crystal, symmetry, system, functional, remark, result, lab value
Zr3IrCuNiAl3, P-6, -, GGA-PBEsol, -, formation energy -0.70 eV per atom, -
PdPbBr6, R-3m, -, GGA-PBEsol, -, average volume per atom 33.0 Å³ per atom, -
CuCdGaS3, Cm, "+3% (001) biaxial strain, out-of-plane dimension fixed", PET-OMAD-S (machine-learned potential), -, lowest zone-center optical phonon frequency (negative if imaginary) 63.31 cm⁻¹, -
scheelite-type calcium molybdate, -, uniaxial strain ∥ [110]: +3%, PET-OMAD-S (machine-learned potential), -, average volume per atom 12.9 Å³ per atom, unstrained CaMoO4 (I41/a): volume 12.98 Å³/atom (diffraction)
BaCoSiO6, P312, cell parameters taken from BaIrSiO6, HSE, without LO-TO splitting, top zone-centre optical mode 705 cm⁻¹, -
CaSc2TiO6, R3, -, GGA-PBEsol, without LO-TO splitting, top zone-centre optical mode 671 cm⁻¹, -
FrRbAg2Te2, P-3m1, P = 4.5 GPa, HLE16, -, calculated smallest direct gap 1.878 eV, -
β-zirconium monosilicide, -, -, PET-OMat-S (machine-learned potential), -, lowest zone-center optical phonon frequency (negative if imaginary) 152.0 cm⁻¹, -
ScGaN2, P2/m, biaxially strained by +2.4% in the (100) plane, HSE, -, "calculated smallest direct gap 2.337 eV; strain energy per atom 16.04 meV/atom; average in-plane normal stress (+ tensile, − compressive) 9.807 GPa", -
RuCuAl, Fmmm, -, GGA-PBEsol, -, electron-phonon resistivity at 300 K 42.1 μΩ·cm, -
CsIn4Br5, I4/m, on the lattice of CsIn4I5, rev-vdW-DF2, -, calculated smallest direct gap 2.342 eV, -
CdZnSn2O6, R3, -, r2SCAN+rVV10, -, formation energy -1.74 eV per atom, -
Fe6Co4NiPd, C2/m, -, HSE12s, doubtful: the cell isn't fully relaxed, net spin moment 2.44 μ_B/atom, -
HfSe3, P21/m, -, rVV10, without LO-TO splitting, top zone-centre optical mode 259 cm⁻¹, "highest zone-centre phonon 296 cm⁻¹ (Ag diatomic Se-Se stretch, Raman)"
Al2S2Se, I4_1md, -, HSE, -, hole effective mass (harmonic mean over directions) 1.849 m₀; VRH shear modulus G 21.37 GPa; VRH-averaged elastic modulus E 52.18 GPa; elastic stiffness c11 75.49 GPa; elastic stiffness c12 10.48 GPa; elastic stiffness c13 14.11 GPa, -
Hf3Fe2Ni, P4/mmm, +3% uniaxial strain along [100], r²SCAN, -, average volume per atom 15.6 Å³ per atom, -
Ba2CoAuN, P4/mmm, P = 4.5 GPa, PET-OMat-S (machine-learned potential), without LO-TO splitting, top zone-centre optical mode 791 cm⁻¹, -
ScInN2, C2/m, -, GGA-PBEsol, -, VRH shear modulus G 115.0 GPa; VRH-averaged elastic modulus E 288.4 GPa; VRH Poisson's ratio 0.253; longitudinal wave speed c_L in a polycrystal 7.281 km s⁻¹; polycrystalline transverse sound velocity 4.186 km s⁻¹, -
AgCuAl2, Pmm2, -, HSE, -, calculated bandgap energy 0.00 eV, -
Y3RhZn2, P4/mmm, -, HSE, -, lowest zone-center optical phonon frequency (negative if imaginary) 64.50 cm⁻¹, -
Cd4ZnSeTe4, R3m, -, PET-OMat-S (machine-learned potential), without LO-TO splitting, top zone-centre optical mode 179 cm⁻¹, -
MgYZnGe2, P3m1, -, MACE-MPA-0 (machine-learned potential), -, B_0 68 GPa, -
VRuPdAu, Pmmm, -, GGA-PBEsol, -, average volume per atom 14.3 Å³ per atom, -
LaYTl2S4, P2/m, -, DSH, -, calculated smallest direct gap 2.887 eV, -
ZrPtPd2, P4/mmm, -, SCAN, -, electronic density of states near the Fermi level (within about 0.2 eV) 0.233 states/eV per atom; average Fermi velocity 3.251 10⁵ m/s, -
K2CuBi, Cmcm, -, TASK, -, electron effective mass m* 0.50 m₀, -
GaBP2, Cm, -, r²SCAN, -, average volume per atom 15.5 Å³ per atom, -
CaMgLaWO6, Cm, -, DFT-LDA, -, electronic density of states near the Fermi level (within about 0.2 eV) 0.481 states/eV per atom, -
Hg5S2Se3, Imm2, -, r²SCAN, -, lowest zone-center optical phonon frequency (negative if imaginary) 15.05 cm⁻¹, -
Pd (palladium), -, uniaxial strain ∥ [111]: +1.6%, BLYP, -, electronic density of states near the Fermi level (within about 0.2 eV) 2.489 states/eV per atom; average Fermi velocity 2.536 10⁵ m/s; free-carrier plasma energy averaged over all directions 6.516 eV; in-plane Drude plasma frequency 6.620 eV; free-carrier plasma energy in the c direction 6.303 eV; ρ × λ (directional average) 4.863 10⁻¹⁶ Ω m², "unstrained Pd (Fm-3m): plasma energy 5.67 eV (from infrared Drude fit, optical), plasma energy 5.5 eV, plasma energy 5.46 eV (Drude fit by eye to infrared optical constants)"
NiCu2, I4/mmm, -, r²SCAN, -, average volume per atom 11.0 Å³ per atom, -
As2Se3 (arsenic triselenide), R-3m, biaxially strained by +3.6% in the (0001) plane, DFT-LDA, -, "strain energy per atom 19.62 meV/atom; average in-plane normal stress (+ tensile, − compressive) 3.930 GPa", -